DFT results

Zr6GaP2 (space group #189), +3% isotropic strain within the (0001) plane | PBEsol | density of states within about 0.2 eV of the Fermi level: 0.380 states/eV per atom | energy relative to the unstrained cell: 25.07 meV/atom | mean in-plane stress, positive in tension: 6.887 GPa
Ga4AlN2As3 (space group R3m), +1% biaxial strain in the (0001) plane | LDA | density of states within about 0.2 eV of the Fermi level: 0.071 states/eV per atom
MoSeTe (space group #12) | r2SCAN+rVV10 | density of states within about 0.2 eV of the Fermi level: 0.363 states/eV per atom | shear modulus (Hill average): 20.54 GPa | Young's modulus (Hill average): 52.43 GPa | Poisson's ratio (Hill average): 0.276 | longitudinal speed of sound in a polycrystal: 3.053 km/s | transverse speed of sound in a polycrystal: 1.698 km/s
Co2FeAl (space group Fm-3m), +2.4% biaxial strain in the (110) plane | TM | density of states within about 0.2 eV of the Fermi level: 0.220 states/eV per atom | mean Fermi velocity: 7.155 10⁵ m/s | spin polarisation near the Fermi level: 91.22 % | largest spin moment on one atom: 2.759 μB [experimental value: CoFe0.5Al0.5 (Pm-3m): ordered moment = 2.68 μB (film, 10 nm, for Fe, 300 K, XMCD sum rules)]